{"compound": "Ti3TaCd2C2", "space_group": "P3m1", "method": "GGA-PBEsol", "density of electronic states g(E) within roughly 0.2 eV on either side of the Fermi level [states/eV per atom]": 0.622, "modulus of rigidity (Hill average) [GPa]": 74.91, "VRH-averaged elastic modulus E [GPa]": 190.1, "c11 [GPa]": 270.9, "c12 [GPa]": 65.28, "c13 [GPa]": 84.35}
{"compound": "trigonal cadmium platinum fluoride (CdPtF6)", "space_group": "P-31c", "method": "r²SCAN", "atomic volume [Å³/atom]": 13.7, "measured": "CdPtF6 (R-3): volume 13.82 Å³/atom (diffraction)"}
{"compound": "orthorhombic intermetallic Co5Al2In", "space_group": "Cmmm", "method": "GGA-PBEsol", "atomic volume [Å³/atom]": 12.0}
{"compound": "SC16 GaAs", "space_group": "Pa-3", "method": "r²SCAN", "modulus of rigidity (Hill average) [GPa]": 50.33, "VRH-averaged elastic modulus E [GPa]": 120.9, "c11 [GPa]": 134.4, "c12 [GPa]": 33.87, "c44 [GPa]": 50.38, "calculated Vickers hardness (empirical relation) [GPa]": 7.600, "measured": "GaAs (F-43m): shear modulus 48.7 GPa, Knoop hardness 7.35 GPa (50 g load); GaAs (zincblende, F-43m): Young's modulus 120 GPa"}
{"compound": "hexagonal intermetallic PdPtFe6", "space_group": "P-6m2", "method": "HSE06", "remark": "doubtful: it includes the strain energy of another functional's geometry", "enthalpy of formation [eV atom⁻¹]": -0.19}
{"compound": "hexagonal tin diselenide", "space_group": "P63/mmc", "method": "r2SCAN+rVV10", "enthalpy of formation [eV atom⁻¹]": -0.18, "measured": "SnSe2 (P-3m1): formation enthalpy -124.7 kJ/mol, or -0.4308 eV/atom (298 K)"}
{"compound": "monoclinic tin titanium bromide (SnTiBr6)", "space_group": "C2/m", "method": "TASK", "remark": "doubtful", "hole effective mass (harmonic mean over directions) [m0]": 0.333}
{"compound": "Cd3Zn3S2Se4", "space_group": "Pm", "system": "+1.6% biaxial strain in the (001) plane", "method": "r²SCAN", "hole effective mass (harmonic mean over directions) [m0]": 0.336, "strain energy [meV atom⁻¹]": 3.841, "avg. in-plane stress (+ = tension) [GPa]": 1.662}
{"compound": "rhombohedral intermetallic W6Ni7", "space_group": "R-3m", "system": "+1.5% biaxial strain in the (0001) plane, other dimensions held", "method": "MEAM (force field)", "strain energy [meV atom⁻¹]": 155.6, "avg. in-plane stress (+ = tension) [GPa]": 1.017}
{"compound": "orthorhombic intermetallic Mn2Fe5Co", "space_group": "Imm2", "method": "MACE-MPA-0 (machine-learned potential)", "lowest zone-center optical phonon frequency (negative if imaginary) [cm^-1]": 77.09}
{"compound": "rhombohedral InGa6P3As4", "space_group": "R3m", "method": "GGA-PBEsol", "atomic volume [Å³/atom]": 22.3}
{"compound": "Hf4TaSe5Te5", "space_group": "P3m1", "method": "r2SCAN+rVV10", "unit cell dimension a [Å]": 3.808, "lattice constant c [Å]": 32.68, "theoretical density [g cm⁻³]": 7.801, "nearest-neighbor distance averaged over all atoms [Å]": 2.723}